## ordered Ba0.5Ca0.5AuZn in No. 12
DFT-r2SCAN results
volume: 25 Å^3/atom

## C3Ge2Si in No. 156
DFT-PBEsol results
softest optical mode frequency at q = 0 (negative if unstable): 140.0 cm^-1
average lattice thermal conductivity at 300 K: 186.0 W m-1 K-1
phonon thermal conductivity perpendicular to the c-axis at 300 K: 204.5 W m-1 K-1
κ_L along the c axis at 300 K: 149.0 W m-1 K-1
mean κ_lat of the monoisotopic crystal at T = 300 K: 326.9 W m-1 K-1

## 3R-TaSe2 in R3m, +4.5% shear strain between [1-100] and [11-20]
HSE06+D3(BJ) results
theoretical bandgap energy: 0.0 eV
measured: unstrained TaSe2 (R3m): band gap = 0 eV (a metal, no gap)

## Sn2GeSSe5 in P3m1, +1.8% shear strain between [11-20] and [1-100]
r²SCAN+D3(BJ) results
softest optical mode frequency at q = 0 (negative if unstable): 17.88 cm^-1

## ScBiS3 in No. 161
DFT-PBEsol results
Debye temperature Θ_D from the average sound velocity: 261.8 K

## Hf3NbCN3 in Pm-3m
SOGGA results
electronic DOS in a window of about ±0.2 eV centered on the Fermi energy: 0.317 states/eV per atom

## Sc2As in No. 129
DFT-PBEsol results
C33: 218.5 GPa
C44: 58.63 GPa
isotropic Poisson ratio (VRH): 0.227
longitudinal sound velocity v_l (polycrystalline): 6.036 km s⁻¹
polycrystalline shear wave velocity: 3.588 km s⁻¹
Debye temperature Θ_D from the average sound velocity: 441.6 K

## MgHg4S3Te2 in R3m
DFT-PBEsol results
formation enthalpy: -0.3 eV per atom

## rutile SnO2 in No. 136, -0.8% uniaxial strain along [110]
DFT-r2SCAN results
total energy per atom referenced to zero strain: 0.882 meV atom⁻¹
uniaxial stress (+ tensile, − compressive): -2.950 GPa

## L12 Au3Cu, -1.5% uniaxial strain along [111]
DFT-r2SCAN results
softest optical mode frequency at q = 0 (negative if unstable): 77.63 cm^-1

## GaPS2TeSe in P1
SCAN results
remark: doubtful: it includes the strain energy of another functional's geometry
formation enthalpy: -0.3 eV per atom

## Ba2LaTaO6 in No. 12, at 10 GPa
DFT-HSE06 results
theoretical minimum vertical band gap: 5.332 eV

## ZrGaZn2 in No. 139
PET-OMAD-S (machine-learned potential) results
formation enthalpy: -0.3 eV per atom

## Ba2Pt in R-3m
OFR2 results
electronic DOS in a window of about ±0.2 eV centered on the Fermi energy: 0.543 states/eV per atom
mean carrier speed at the Fermi energy: 4.306 10⁵ m/s

## LuTaAs2 in P63/mmc
HISS results
theoretical bandgap energy: 0.0 eV

## Ge3Si2 in R-3m
DFT-PBEsol results
volume: 22 Å^3/atom

## V in No. 70
OFR2 results
volume: 13 Å^3/atom
measured: V (Im-3m): volume = 13.73 Å³/atom (diffraction)

## Zn6STe5 in No. 21
r²SCAN+rVV10 results
formation enthalpy: -0.6 eV per atom

## cinnabar-type CdTe
DFT-HSE06 results
softest optical mode frequency at q = 0 (negative if unstable): 22.70 cm^-1

## ScRhPtSn in No. 119
PET-MAD-S 1.6 (machine-learned potential) results
bulk modulus K: 145 GPa

## LaNb2Ru3 in No. 123, +0.8% biaxial strain in the (100) plane
DFT-HSE06 results
theoretical bandgap energy: 0.0 eV

## ordered Ti0.5Zr0.5Se2 in No. 164
rev-vdW-DF2 results
remark: without LO-TO splitting
maximum zone-center phonon frequency (no LO-TO splitting): 279 cm^-1

## ordered Mg0.5Hg0.5Se0.5Te0.5 in No. 156
DFT-PBEsol results
formation enthalpy: -0.6 eV per atom

## Y2NiGa in No. 123
DFT-r2SCAN results
volume: 21 Å^3/atom

## BaAu2In in No. 166
DFT-PBEsol results
electronic DOS in a window of about ±0.2 eV centered on the Fermi energy: 0.494 states/eV per atom
mean carrier speed at the Fermi energy: 6.794 10⁵ m/s
shear modulus (VRH average): 19.83 GPa
Young's modulus E in the Hill approximation: 52.86 GPa
C11: 100.4 GPa
C12: 54.87 GPa

## ordered CdGe0.5Si0.5P2 in No. 82, at 3 GPa
HISS results
theoretical minimum vertical band gap: 2.250 eV

## B4Al3NP6 in No. 160
DFT-PBEsol results
volume: 14 Å^3/atom

## rock-salt AgCl, +0.8% uniaxial strain along [111]
DFT-PBEsol results
volume: 20 Å^3/atom
measured: unstrained AgCl (Fm-3m): volume = 21.33 Å³/atom (diffraction)

## V10CuAg in No. 12
r²SCAN+SOC results
volume: 13 Å^3/atom

## Na2ZnGeS3Te in No. 8, on the lattice of Ag2ZnGeS3Te
DFT-HSE06 results
theoretical minimum vertical band gap: 2.088 eV

## TiVNi in No. 107
DFT-r2SCAN results
volume: 13 Å^3/atom

## CoNi2Ga in No. 123, -1% uniaxial strain along [001]
MACE-MPA-0 (machine-learned potential) results
softest optical mode frequency at q = 0 (negative if unstable): 149.2 cm^-1